crystal  space group  system  measured  method  remark  result
1T-tantalum diselenide  P3̄m1  -  TaSe2 (P63/mmc): volume = 21.67 Å³/atom (diffraction)  rev-vdW-DF2  -  average volume per atom 22.3 Å3/atom
In₂SeS  -  2D sheet  -  HSE06@PBE  doubtful  valence band maximum below the vacuum level 6.78 eV
GeSiO₄  P2₁  +3% (001) biaxial strain  -  LDA  -  length of lattice vector a 5.040 Å; b 5.067 Å; c-axis lattice parameter 6.883 Å; density 3.112 g/cm^3; nearest-neighbor distance averaged over all atoms 1.657 Å; minimum first-shell distance around O 1.611 Å
AuTe2I  Pmma  -  -  PBEsol  -  maximum first-shell bond length around iodine 4.080 Å
Fe₃PtNi₃  R3m  +1.2% (0001) biaxial strain  -  PBE  -  average volume per atom 12.4 Å3/atom
rutile molybdenum dioxide  -  -  -  LDA  -  net magnetic moment μ 0.45 μ_B/atom
LaAlO3  P-3m1  -  LaAlO3 (perovskite, R-3c): band gap = 5.6 eV  HSE06  -  calculated smallest valence-to-conduction band gap at the same k-point 4.158 eV
In₂GaAl₂P₅  Cm  -1% (010) biaxial strain  -  GFN1-xTB (tight binding)  -  average volume per atom 23.0 Å3/atom
InGaAl₂O₆  R3  (0001) in-plane biaxial strain of +2.4%, no out-of-plane cell relaxation  -  PBE  -  nearest-neighbor distance averaged over all atoms 1.966 Å; minimum first-shell distance around Al 1.914 Å; maximum first-shell bond length around aluminum 2.051 Å
W₂VGe₂Si₄  C2/m  -  -  PET-OMAD-S (machine-learned potential)  -  lowest zone-center optical phonon frequency (negative if imaginary) 145.4 cm-1
AuMn  Pm-3m  -  AuMn (CsCl type, tetragonally distorted at room temperature, P4/mmm): ordered moment = 4.6 μB (for Mn, extrapolated to 0 K)  r²SCAN  not the ground state  density of states within about 0.2 eV of the Fermi energy 0.421 states/eV per atom; average v_F 9.182 10⁵ m/s; spin polarization near the Fermi level -34.64 %; max. atomic spin moment m_s 4.159 μ_B
NaCl-type indium(III) phosphide  -  -  InP (zinc blende, F-43m): highest zone-centre phonon = 302 cm⁻¹ (confocal micro-Raman)  PBE  without LO-TO splitting  ω_max(Γ) 144 cm-1
Ba3ZnTa2O9  P-3m1  -  -  r²SCAN  doubtful  directionally averaged hole effective mass (harmonic mean) 1.334 m0
FeMn  Pm3̄m  -  -  PBE  -  net magnetic moment μ 1.56 μ_B/atom
Sn₃SSeTe  I4mm  -2% (100) biaxial strain  -  PBEsol  -  c-axis lattice parameter 17.78 Å; density 6.152 g/cm^3; nearest-neighbor distance averaged over all atoms 2.854 Å; minimum first-shell distance around Se 2.862 Å; maximum first-shell bond length around selenium 3.115 Å; (100) out-of-plane strain 1.893 %
TaSi₅C₆  P3m1  -  -  PBEsol  -  formation energy per atom -0.13 eV/atom
In5P3As2  I-4m2  -  -  PBEsol  -  Voigt–Reuss–Hill shear modulus 29.71 GPa; E_Hill 76.80 GPa; C11 108.1 GPa; C12 28.45 GPa; C13 48.74 GPa
CdZnO2  P3m1  +0.75% biaxial strain in the (0001) plane  -  PBE  doubtful: the gap is so narrow that the bands may be crossed or inverted  calculated band-gap energy 0.05 eV
Ta₅NbRu₆  C2/m  -  -  r²SCAN  -  minimum first-shell distance around Ru 2.656 Å; maximum first-shell bond length around ruthenium 3.221 Å
Mo₂S₂TeSe  P3m1  uniaxial [112̄0] strain of -1%  -  rev-vdW-DF2  -  average volume per atom 20.0 Å3/atom
P-gold monobromide  -  +2.4% (001) biaxial strain  -  PBE+D3(BJ)  -  (001) out-of-plane strain -3.119 %
ZrMoS₄  P6̄m2  -  -  GFN1-xTB (tight binding)  doubtful: it relaxed to a cell whose proportions differ from the given one's by over 8%; without LO-TO splitting  ω_max(Γ) 366 cm-1
Ge₃C  P4̄m2  -  -  LDA  -  bulk elastic modulus 115 GPa
Cu₂CdO₄  R3m  -  -  SevenNet-0 (machine-learned potential)  -  formation energy per atom -0.55 eV/atom